DFT results

compound	space group	case	theory	result	experiment
monoclinic CsCdInP2	No. 12	(100) slab, 20.5 Å thin film	sX-LDA	calculated Eg^dir 0.960 eV	-
rhombohedral CdHg3Te4	No. 160	(11-20) slab, 6.9 Å thin film	HISS	calculated Eg^dir 1.790 eV	-
cubic cadmium hexafluorozirconate	No. 225	(001) slab, 4.2 Å thin film	HSEsol	calculated Eg^dir 6.558 eV	-
monoclinic thallium metaphosphate	No. 14	(001) slab, 6.0 Å thin film	HSE12s	calculated Eg^dir 5.333 eV	-
WMoS2Se2	P2/m	sheet, 3 layers	r2SCAN+D3(BJ)	calculated Eg^dir 1.594 eV	WMoS2Se2 (alloy, P63/mmc): optical gap = 1.74 eV (nanostructure, UV-Vis absorbance)
orthorhombic In5PAs3Sb	No. 44	-	DFT-HSE06	calculated Eg^dir 0.315 eV; harmonic average of the effective mass of holes over crystal directions 0.063 m_e	-
rhombohedral cesium tribromide	No. 166	-	DFT-PBEsol	calculated Eg^dir 2.256 eV	-
triclinic SnAu2F8	No. 2	2D sheet, number of layers: 1	HSE06+D3(BJ)	calculated Eg^dir 3.414 eV; harmonic average of the effective mass of holes over crystal directions 5.641 m_e	-
FrZnBi	-	(11-20)-cut slab, approx. thickness 9 Å, As instead of the outermost Bi	DFT-HSE06	calculated Eg^dir 1.474 eV	-
LaSeCl	Pnma	-	HISS	calculated Eg^dir 2.439 eV	-
rhombohedral CdAt2	No. 166	-	DFT (LDA)	calculated Eg^dir 1.299 eV	-
orthorhombic TiSnS4	No. 74	(110) slab, 7.5 Å thin film	WC	calculated Eg^dir 0.624 eV	-
rhombohedral MgHg3Te4	No. 160	-	HSEsol	calculated Eg^dir 0.292 eV	-
orthorhombic sodium bifluoride	No. 58	-	GW (G0W0 from r2SCAN)	calculated Eg^dir 11.82 eV	-
SrCaAuN	Cmcm	(110) surface, 10.8 Å film	DFT-HSE06	calculated Eg^dir 0.589 eV	-
trigonal GaB2P2Sb	No. 156	(11-20) slab, 9.0 Å thin film	DFT (LDA)	calculated Eg^dir 0.487 eV	-